1. MgZn3Se3Te (#44): PBEsol theoretical minimum direct energy gap 0.867 eV
2. SiGe (P3m1): evGW@r2SCAN theoretical minimum direct energy gap 1.536 eV
3. wolframite InTaO4 (P2/c): HSE06 theoretical minimum direct energy gap 5.449 eV, median energy of optical transitions 9.706 eV
4. RbBrCl2 (#166), (0001) biaxial strain, ε = +2%: HSE06 theoretical minimum direct energy gap 4.062 eV, energy relative to the unstrained structure 1.276 meV/atom, ⟨σ∥⟩ (tension positive) 0.378 GPa
5. Bi4Sc4Se8TeS3 (Pm): r2SCAN+D3(BJ) theoretical minimum direct energy gap 1.160 eV
6. Li2HgGeS2Se2 (#42), (001) biaxial strain, ε = -1%: DSH theoretical minimum direct energy gap 2.747 eV
7. C8H8BrNO2 (#4): DD-RSH-CAM theoretical minimum direct energy gap 5.361 eV
8. MgCdC2O6 (#148), constrained to the MgFeC2O6 lattice: B3PW91 theoretical minimum direct energy gap 7.224 eV
9. GeBiSe3 (#148), constrained to the SiBiSe3 lattice: GW (G0W0 from HSE06) theoretical minimum direct energy gap 1.375 eV
10. Cs2YScSe4 (#164), (11-20) biaxial strain, ε = +1.2%: GLLB-SC theoretical minimum direct energy gap 3.779 eV
11. YNaSn2S4 (P2/m): M11 theoretical minimum direct energy gap 5.501 eV
12. In2GaBNP3 (#1), (010) biaxial strain, ε = +2%: HSE06 theoretical minimum direct energy gap 0.760 eV, energy relative to the unstrained structure 8.634 meV/atom, ⟨σ∥⟩ (tension positive) 3.874 GPa
13. YLu2TaO7 (#63), (001) biaxial strain, ε = +2.25%: PBE0 theoretical minimum direct energy gap 5.743 eV
14. PbHg3SeTe3 (#25): HSE06 theoretical minimum direct energy gap 1.367 eV
15. MgBe4SSe4 (#160), (10-10) biaxial strain, ε = +3%: GW (G0W0 from r2SCAN) theoretical minimum direct energy gap 3.902 eV
16. PbZn2O3 (#71): optB88-vdW theoretical minimum direct energy gap 2.021 eV
17. PdSnF6 (R-3m): r2SCAN theoretical minimum direct energy gap 1.366 eV
18. Be2SnGePAs3 (#1), at p = 1.5 GPa: HSE06 theoretical minimum direct energy gap 1.591 eV, hole effective mass (harmonic mean over directions) 0.206 mₑ
19. CsAgAu2Se2 (C2/m), -0.8% biaxial strain in the (001) plane: r2SCAN theoretical minimum direct energy gap 2.183 eV
20. Li10Zn4O9 (#137), (001) biaxial strain, ε = +1%: LDA theoretical minimum direct energy gap 2.518 eV
21. ScAuS2 (#166): HSE06 theoretical minimum direct energy gap 2.245 eV, hole effective mass (harmonic mean over directions) 0.502 mₑ
22. Mg4Se2I3Br (#8): HSE06+D3(BJ) theoretical minimum direct energy gap 3.423 eV, hole effective mass (harmonic mean over directions) 0.532 mₑ
23. ZnSe (#186), -0.8% axial strain in the [11-20] direction: HISS theoretical minimum direct energy gap 2.937 eV; vs experimental value: ZnSe (F-43m): band gap = 2.7 eV (p-type)
24. AlNbO4 (#18), (100) biaxial strain, ε = -0.5%: HSE06 theoretical minimum direct energy gap 4.117 eV
25. Na3Ba3As2Bi (#189), at p = 3 GPa: DD-r2SCANH theoretical minimum direct energy gap 1.550 eV
26. KMgCuO2 (#13): r2SCAN theoretical minimum direct energy gap 1.856 eV
27. GaInAl2N4 (#12), -0.75% axial strain in the [001] direction: mBEEF theoretical minimum direct energy gap 2.769 eV
28. Ga2O3 (#194): HSE06 theoretical minimum direct energy gap 3.937 eV, Hill-averaged shear modulus GH 85.64 GPa, Hill-averaged Young's modulus 227.0 GPa, second-order elastic constant C11 345.9 GPa, second-order elastic constant C12 233.7 GPa, second-order elastic constant C13 115.0 GPa; vs experimental value: Ga2O3 (C2/m): Young's modulus = 209.3 GPa (single crystal, resonant ultrasound spectroscopy); Ga2O3 (β, C2/m): smallest direct gap = 4.9 eV (ARPES), shear modulus = 88 GPa (Voigt average from measured single-crystal stiffnesses)
29. LiCdInSe3 (#8): HSE06 theoretical minimum direct energy gap 2.007 eV, hole effective mass (harmonic mean over directions) 0.461 mₑ
30. NaF2H (#166): r2SCAN+rVV10 theoretical minimum direct energy gap 7.955 eV
31. Pb2TiO4 (#139), at p = 12 GPa: HSE06 theoretical minimum direct energy gap 2.603 eV
32. CN2OSe2 (#19): N12-SX theoretical minimum direct energy gap 2.253 eV, median energy of optical transitions 6.180 eV